First-principles data

Compound  Symmetry  Functional  Calculated band gap [eV]  experiment
triclinic BaSbO3  P-1  HSE06  1.62  BaSbO3 (breathing-distorted cubic perovskite, Fm-3m): smallest direct gap = 2.54 eV (powder, 300 K, diffuse reflectance spectroscopy)
rhombohedral HfSnO3  R3m  HSE06  3.74  -